Formula & Space group & Functional & Average volume per atom [Å^3/atom] & observed \\
\hline
AlGe & P-1, #2 & DFT (r2SCAN) & 21 & - \\
Mg2AlTaN4 & Pmn21 & DFT (r2SCAN) & 12 & - \\
Lu$_{4}$HfO$_{8}$ & Cmc2$_{1}$, #36 & PBE0 & 15 & - \\
Sc$_{2}$SeS & R3m, #160 & DFT (r2SCAN) & 19 & - \\
Pb$_{3}$W$_{2}$O$_{9}$ & R-3c, #167 & r²SCANh & 14 & - \\
Sr$_{3}$BiGaHf$_{4}$Ge$_{3}$O$_{20}$ & C2, #5 & DFT (r2SCAN) & 14 & - \\
Li$_{4}$Ir$_{3}$F & P6$_{3}$/mmc, #194 & r²SCAN+rVV10 & 12 & - \\
Sc$_{5}$Ta$_{2}$B$_{12}$ & C2/m, #12 & DFT (r2SCAN) & 10 & - \\
cadmium indium sulfide & P-42m, #111 & DFT (r2SCAN) & 26 & CdIn2S4 (Fd-3m): volume 22.48 Å³/atom (diffraction) \\
Cd6InSb4I3 & R3 & r²SCAN+rVV10 & 37 & - \\
ZnNiSe$_{2}$ & Pmm2, #25 & DFT (r2SCAN) & 22 & - \\
LaPd$_{2}$PtB & P4mm, #99 & DFT (r2SCAN) & 17 & - \\
epsilon-Ti2N & P42/mnm & DFT (r2SCAN) & 12 & volume 12.37 Å³/atom (diffraction) \\
Ti$_{3}$SnO$_{8}$ & Immm, #71 & B3LYP & 11 & - \\
MgZnIn2 & P4/mmm & r²SCAN+rVV10 & 21 & - \\
CaSc4B4ON2 & P3m1 & DFT (r2SCAN) & 11 & - \\